Compound  Symmetry  Case  Theory  Remark  Result  measured
KNbSe2  Cm  -  r2SCAN+rVV10  -  average volume per atom 24 A^3/atom  KNbSe2 (P63/mmc): volume = 22.34 Å³/atom (diffraction)
orthorhombic RbPSeS₂  Immm  -  r2SCAN+rVV10  -  calculated energy gap 1.6 eV  -
cubic InNbRu₂  Fm3̄m  -  r2SCAN  -  incompressibility 230 GPa  -
trigonal Al₇Mg₂  P3̄1m  -  r2SCAN  -  rigidity modulus 32 GPa; Young's modulus E 84 GPa  -
InAl4Sb5  Imm2  -  r2SCAN+rVV10  -  mass density 4.57 g/cm^3; energy relative to competing phases 3 meV/atom; crystal binding energy relative to isolated atoms 3.39 eV atom⁻¹  -
K19InSn(CN2)11  P1  -  r2SCAN+rVV10  -  mass density 2.41 g/cm^3; energy relative to competing phases 41 meV/atom; crystal binding energy relative to isolated atoms 4.49 eV atom⁻¹  -
monoclinic Al₉Rh₃Sc₂(010) slab  C2/c  -  r2SCAN  -  work function φ 3.6 eV  -
tetragonal Al₂WTi  I4/mmm  -  r2SCAN  -  current spin polarization P (majority minus minority) 0.00 %; minimum directional plasma frequency 3.97 eV; ħω_p (largest principal component) 5.82 eV; resistivity scaling figure of merit ρ0 × λ 12.8 10⁻¹⁶ Ω m²; best-axis ρλ product 8.9 10⁻¹⁶ Ω m²; resistivity–mean free path product along the least favorable axis 16.4 10⁻¹⁶ Ω m²  -
pyrochlore scandium pyrogermanate  -  interstitial Cu (Cuᵢ)  the study of a defect (r2SCAN, against HSE06's band edges)  -  mid-gap defect formation energy in the most favourable chemical-potential limit 3.70 eV; mid-gap formation enthalpy ΔHf of the Cu interstitial (Δμ_Cu = 0 relative to the element) 3.70 eV  -
tetragonal GaEu₃O  P4/mbm  -  r2SCAN  -  calculated energy gap 0.0 eV  -
monoclinic SiOS  C2  -  r2SCAN  -  average volume per atom 22 A^3/atom  -
monoclinic LuAP  P2₁/m  -  r2SCAN  -  incompressibility 177 GPa  -
orthorhombic CoThGe₂(131) slab  Cmcm  -  RPBE  -  H adsorption energy (RPBE) -0.12 eV  -
cubic Ir₂Mg₂Lu₃Dy₅  F4̄3m  -  r2SCAN  -  average volume per atom 26 A^3/atom  -
InSiO2(AsO4)  C2  -  r2SCAN  -  average volume per atom 13 A^3/atom  -
trigonal SrBa₂Cs₂O₄  P3̄m1  -  r2SCAN+rVV10  -  E_form -2.3 eV atom⁻¹  -
MnNi2CdSb2  I-42d  -  r2SCAN  -  net spin moment 0.7 μB/atom  -
orthorhombic PtPd₃CsTe₂  Amm2  -  r2SCAN  -  mass density 8.46 g/cm^3; energy relative to competing phases 57 meV/atom; crystal binding energy relative to isolated atoms 3.77 eV atom⁻¹; N(EF) 0.49 per eV per atom  -
rhombohedral CdGe₃Se₄  R3m  -  r2SCAN+rVV10  -  rigidity modulus 24 GPa; Young's modulus E 61 GPa  -
trigonal AlIr₃FeLi  P3m1  -  r2SCAN  -  mass density 14.27 g/cm^3; energy relative to competing phases 35 meV/atom; crystal binding energy relative to isolated atoms 5.70 eV atom⁻¹; N(EF) 0.31 per eV per atom  -
triclinic Ir₂RuPdTe₈  P1̄  -  r2SCAN+rVV10  -  incompressibility 112 GPa  -
tetragonal Ru₄WSc₂Lu  P4/mmm  -  r2SCAN  -  E_form -0.5 eV atom⁻¹  -
Ba2Ge3Si  P-3m1  -  r2SCAN+rVV10  -  incompressibility 51 GPa  -
monoclinic Nb₆I₁₃F(021) slab  Cc  -  r2SCAN+rVV10  may be polar  γ_surf 0.2 J/m2  -
monoclinic Mn₆Ca₃NaO₁₆  Cm  -  r2SCAN  the magnetic order is undecided  net spin moment 0.4 μB/atom  -
cubic Pd₇Ba₆Li₁₆  Fm3̄m  -  r2SCAN  -  average volume per atom 22 A^3/atom  -
monoclinic Al₁₇Zn₆LiTe₃₂  P2  -  HSE06  -  calculated fundamental gap including spin–orbit effects 2.03 eV; mass density 4.70 g/cm^3; energy relative to competing phases 4 meV/atom  -
orthorhombic Mg₄K₃CsF₁₂  Cmcm  -  r2SCAN  -  incompressibility 61 GPa  -
hexagonal Pt₃Np  P6₃/mmc  -  PBEsol  -  incompressibility 214 GPa  -
tetragonal InLaTe  P4/nmm  no spin  r2SCAN+rVV10  -  E_form -1.2 eV atom⁻¹  -
Ag2MgHfO4  C2/c  -  HSE06  -  calculated energy gap 3.3 eV  -
defect chalcopyrite Al₂CdTe₄  -  -  HSE06 with spin-orbit coupling where it matters, averaged at 300 K, over all directions  -  average hole effective mass (HSE06) 0.69 m_0  -